First-principles data

Formula  Symmetry  System  Functional  Remark  Result  measured
Cs2MgICl3  Immm  -  DFT (r2SCAN)  -  formation energy per atom -2.06 eV/atom  -
LaLuO3  P63/mmc  -  SevenNet-0+D3(BJ) (machine-learned potential)  without LO-TO splitting  maximum zone-center phonon frequency (no LO-TO splitting) 578 cm^-1  -
InGa4P5  I-4m2  -  GW (G0W0 from r2SCAN)  -  calculated electronic band gap 2.24 eV  -
TiZnBi  I4/mmm  -  AM05  -  mean density of states in a window of roughly ±0.2 eV centred on E_F 0.659 states/eV per atom  -
PbSe  R-3m  -  rev-vdW-DF2  -  volume 30.2 A^3/atom  PbSe (Fm-3m): volume 28.67 Å³/atom (298 K, diffraction)
Zr6Ga2FeN3  C2/m  -  r2SCAN+rVV10  -  total magnetic moment per atom 0.15 μB/atom  -
PdPt  C2/m  -  MS-PBEl  -  mean density of states in a window of roughly ±0.2 eV centred on E_F 1.815 states/eV per atom; average Fermi velocity 3.042 10⁵ m/s  -
Ba3SrAu2O4Br2  Cm  -  hybrid DFT (HSE06)  -  calculated electronic band gap 3.52 eV  -
MgSc2ZrN4  I-42m  -  mBEEF  -  direction-averaged hole mass m_h (harmonic mean) 1.950 m_0  -
CdTiBr6  R-3  -  BEEF-vdW  -  calculated electronic band gap 1.17 eV  -
V2TiS5Te  P3m1  -  r2SCAN+rVV10  -  total magnetic moment per atom 0.22 μB/atom  -
SrBaAgBi  F-43m  -  DFT-LDA  -  G_H 18.99 GPa; E_Hill 48.79 GPa; stiffness matrix element C11 63.59 GPa; stiffness matrix element C12 24.90 GPa; stiffness matrix element C44 18.75 GPa; Poisson's ratio (Hill) 0.285  -
HgNi  Pm-3m  (001)-plane biaxial strain: -2.25%  HISS  without LO-TO splitting  maximum zone-center phonon frequency (no LO-TO splitting) 193 cm^-1  -
YSc2Rh3  P4/mmm  -  DFT (r2SCAN)  doubtful  mean density of states in a window of roughly ±0.2 eV centred on E_F 0.326 states/eV per atom  -
AuAlS2  I-42d  -  DFT (PBEsol)  -  electron band mass 0.14 m_0  -
ZnVAlO4  Imma  -  DFT (PBEsol)  -  mean density of states in a window of roughly ±0.4 eV centred on E_F 0.343 states/eV per atom; near-E_F spin polarization 98.17 %; G_H 83.68 GPa; E_Hill 220.0 GPa; largest atomic spin magnetic moment 1.569 μ_B; Poisson's ratio (Hill) 0.314  -
Cd4S3Te  Cm  -1.5% strain along [100], no Poisson relaxation  PET-OMAD-S (machine-learned potential)  without LO-TO splitting  maximum zone-center phonon frequency (no LO-TO splitting) 285 cm^-1  -
Nb3W5  Pmm2  -  PET-OMAD-S (machine-learned potential)  -  wavenumber of the lowest-lying optical phonon at the Brillouin zone centre (negative if imaginary) 109.7 cm^-1  -
CdCN2  C2/m  -  HSE06+BSE  -  refractive index at 589 nm including excitonic effects 2.156  -
MnTe  P63/mmc  -  DFT (PBEsol)  not the ground state  formation energy per atom 0.00 eV/atom  formation enthalpy -109 kJ/mol (at 298 K, from electromotive forces at 300–450 K)
LiTiNO  P-6m2  -  DFT (r2SCAN)  doubtful  electron band mass 0.70 m_0  -
MgZnO2  Cm  -  DFT (r2SCAN)  -  average electronic part of the relative permittivity 3.441; long-wavelength refractive index n_∞ averaged over polarisation directions 1.855  -
Cu2CdGeS3Se  Cm  -  DFT-LDA  -  volume 19.7 A^3/atom  -
Be3MgCd2Se6  C2  -  DFT (PBEsol)  -  low-frequency dielectric constant 9.4  -